SiO2 (P6222), -2% biaxial strain in the (0001) plane | Tersoff (force field) | volume: 14.1 Å³ per atom; vs lab value: unstrained SiO2 (P6222): volume = 13.23 Å³/atom (diffraction)
orthorhombic Pt₁₀AuAlP₂ (Pmmm), +1.5% (001) biaxial strain | MACE-MPA-0 (machine-learned potential) | volume: 15.7 Å³ per atom